Compound & Symmetry & Case & Method & Remark & Result & measured \\
\hline
YCuO3 & Pbcm & - & DFT (PBEsol) & - & theoretical VBM–CBM gap 1.04 eV & - \\
Sr3Ag & R-3c & - & DFT (PBEsol) & - & volume 44.9 A^3/atom & - \\
Ga3AlTeSe3 & P3m1 & - & HSE06+D3(BJ) & - & theoretical largest spacing between adjacent energy levels near the Fermi level 1.393 eV; theoretical energy separation between the highest filled and lowest empty states 1.393 eV & - \\
Ba2LaRuO6 & R-3 & - & PBEsol+SOC & not the ground state; doubtful: the moment doesn't fit the electron count, so bands are partly filled on this k-mesh & maximum local spin moment 1.932 Bohr magnetons; maximum absolute m_orb over all atomic sites 0.032 Bohr magnetons & Ba2LaRuO6 (P-1): ordered moment = 1.96 μB (powder, for Ru, neutron diffraction) \\
Ca2FeIrO6 & C2/m & neutral O vacancy (3-fold site), 40-atom cell, from the pure elements & DFT (PBEsol) & not the ground state; doubtful & energy of formation 2.81 eV & - \\
anatase (titanium dioxide) & - & - & r2SCAN+rVV10 & - & theoretical largest spacing between adjacent energy levels near the Fermi level 2.508 eV; theoretical energy separation between the highest filled and lowest empty states 2.508 eV & band gap = 3.2 eV (anatase) \\
Mg6In2N(111) surface & Fm-3m & d_slab = 10.2 Å & DFT-LDA & doubtful: it includes the strain energy of another functional's geometry & specific surface energy 0.69 J/m2 & - \\
ordered Hf0.5Zr0.5Zn2(100) surface & Immm & d_slab = 4.3 Å & DFT (PBEsol) & - & specific surface energy 1.66 J/m2 & - \\
Cu12GaGe3 & Fmm2 & - & DFT (PBEsol) & - & ΔEf -0.06 eV per atom & - \\
Ti3Rh3Pt3Cu2Pd & P-1 & - & PET-OMat-S (machine-learned potential) & - & arithmetic mean of the Voigt and Reuss shear moduli 99.39 GPa; Young's modulus E in the Hill approximation 257.0 GPa; highest phonon frequency at q = 0 for the cell used in the calculation 241.6 cm-1; E_mix (ref. TiRhPtPd and TiRhPtCu, both Pmmm) -2.130 meV/atom; ν (Hill average) 0.293; polycrystalline longitudinal sound velocity 5.267 km/s & - \\
potassium cuprate(III) & Cmcm & (100) slab, d_slab = 4.5 Å & r2SCAN meta-GGA & - & electron affinity (EA) 2.11 eV & - \\
Au5Zn4Ge(101) surface & P4/mmm & d_slab = 12.5 Å & HSE06 hybrid DFT & - & N(E) within ~0.2 eV of EF 0.217 states/eV per atom & - \\